{"formula": "K3Sb", "sg": "P63/mmc", "xc": "PET-MAD-S 1.6 (machine-learned potential)", "V/N [Å³ per atom]": 43.2, "experiment": "volume 42.02 Å³/atom (diffraction)"}
{"formula": "cubic calcium difluoride", "sg": "Fm-3m", "xc": "revTPSS", "V/N [Å³ per atom]": 13.8, "experiment": "volume 13.50 Å³/atom (100 K, diffraction)"}
{"formula": "rhombohedral Y2HfB6", "sg": "R-3m", "xc": "PBE", "V/N [Å³ per atom]": 11.3}
{"formula": "Ca2Si", "sg": "Fm-3m", "xc": "SCAN", "V/N [Å³ per atom]": 30.5}
{"formula": "zinc-blende ZnS", "sg": "F-43m", "xc": "r2SCAN+D3(BJ)", "V/N [Å³ per atom]": 19.1, "experiment": "volume 19.78 Å³/atom (diffraction)"}
{"formula": "trigonal ScCuS2", "sg": "P3m1", "xc": "LDA", "V/N [Å³ per atom]": 17.0, "experiment": "volume 18.40 Å³/atom (diffraction)"}
{"formula": "Cd2ZnTe3", "sg": "I-4m2", "xc": "PBE", "V/N [Å³ per atom]": 33.8}
{"formula": "hcp Al", "sg": "P63/mmc", "xc": "EAM (force field)", "V/N [Å³ per atom]": 17.0, "experiment": "Al (Fm-3m): volume 16.41 Å³/atom (diffraction)"}
{"formula": "rock salt titanium mononitride", "sg": "Fm-3m", "case": "+3.6% uniaxial deformation along [001]", "xc": "GFN1-xTB (tight binding)", "V/N [Å³ per atom]": 9.3, "experiment": "unstrained TiN (Fm-3m): volume 9.49 Å³/atom (diffraction)"}
{"formula": "tetragonal AlB2N2P", "sg": "I-4m2", "case": "-1.2% uniaxial deformation along [100]", "xc": "LDA", "V/N [Å³ per atom]": 9.1}
{"formula": "CaC2-type yttrium dicarbide", "case": "-1% uniaxial deformation along [001]", "xc": "r2SCAN", "V/N [Å³ per atom]": 13.8, "experiment": "unstrained YC2 (I4/mmm): volume 13.95 Å³/atom (diffraction)"}
{"formula": "LaOCl", "sg": "P4/nmm", "case": "at 4.5 GPa", "xc": "r2SCAN+D4", "V/N [Å³ per atom]": 18.4, "experiment": "LaOCl (P4/nmm) at ambient pressure: volume 19.47 Å³/atom (293 K, diffraction)"}
{"formula": "zincite (zinc(II) oxide)", "case": "+2% isotropic strain within the (0001) plane", "xc": "AM05", "V/N [Å³ per atom]": 12.1, "experiment": "unstrained ZnO (P63mc): volume 11.90 Å³/atom (298 K, diffraction)"}
{"formula": "tetragonal WSi2C3", "sg": "I-4m2", "xc": "PET-OMAD-S (machine-learned potential)", "V/N [Å³ per atom]": 11.1}
{"formula": "cubic aurous sulfide", "sg": "Pn-3m", "xc": "optB88-vdW", "V/N [Å³ per atom]": 25.1, "experiment": "volume 21.09 Å³/atom (diffraction)"}
{"formula": "cubic Sr4Se3O", "sg": "Pm-3m", "xc": "WC", "V/N [Å³ per atom]": 27.2}
{"formula": "A15 Ta3Sn", "xc": "MACE-MPA-0 (machine-learned potential)", "V/N [Å³ per atom]": 18.6, "experiment": "volume 18.36 Å³/atom (diffraction)"}
{"formula": "cubic LiPb2Sn", "sg": "Fm-3m", "xc": "rev-vdW-DF2", "V/N [Å³ per atom]": 29.1}
{"formula": "AlB2-type vanadium diboride", "case": "at 5 gigapascals", "xc": "r2SCAN", "V/N [Å³ per atom]": 7.6, "experiment": "VB2 (P6/mmm) at ambient pressure: volume 7.93 Å³/atom (295 K, diffraction)"}
{"formula": "cubic LaPb3", "sg": "Pm-3m", "xc": "PBEsol", "V/N [Å³ per atom]": 29.1, "experiment": "volume 29.52 Å³/atom (diffraction)"}
{"formula": "cubic cadmium(II) telluride", "xc": "SCAN", "V/N [Å³ per atom]": 34.5, "experiment": "volume 34.01 Å³/atom (diffraction)"}
{"formula": "hexagonal LaAlSi", "sg": "P-6m2", "xc": "PBE", "V/N [Å³ per atom]": 23.0}
{"formula": "Ag2InGa", "sg": "P4/mmm", "xc": "PBEsol", "V/N [Å³ per atom]": 18.2}
{"formula": "cubic indium(III) phosphide", "sg": "F-43m", "case": "+1.5% uniaxial deformation along [001]", "xc": "PBEsol", "V/N [Å³ per atom]": 25.5, "experiment": "unstrained InP (F-43m): volume 25.27 Å³/atom (diffraction)"}
{"formula": "GaBPSb", "sg": "P3m1", "xc": "PBEsol", "V/N [Å³ per atom]": 18.9}
{"formula": "hexagonal Sc2Al", "sg": "P63/mmc", "xc": "PBEsol", "V/N [Å³ per atom]": 20.7}
{"formula": "rock salt caesium chloride", "xc": "PBEsol", "V/N [Å³ per atom]": 40.9, "experiment": "volume 43.24 Å³/atom (diffraction)"}
{"formula": "tetragonal GaBAs2", "sg": "P-4m2", "case": "-2.4% uniaxial deformation along [110]", "xc": "PBE", "V/N [Å³ per atom]": 18.4}
{"formula": "hcp yttrium", "xc": "MEAM (force field)", "V/N [Å³ per atom]": 33.2, "experiment": "volume 33.18 Å³/atom (diffraction)"}
{"formula": "CsCl-type MgLa", "case": "+2% uniaxial deformation along [001]", "xc": "PBE", "V/N [Å³ per atom]": 31.3, "experiment": "unstrained MgLa (Pm-3m): volume 31.17 Å³/atom (diffraction)"}
{"formula": "rhombohedral KO3Br", "sg": "R3m", "case": "at 3 gigapascals", "xc": "PBEsol", "V/N [Å³ per atom]": 15.0, "experiment": "KO3Br (R3m) at ambient pressure: volume 16.95 Å³/atom (diffraction)"}
{"formula": "trigonal AlBNP", "sg": "P3m1", "case": "at 2 gigapascals", "xc": "WC", "V/N [Å³ per atom]": 11.3}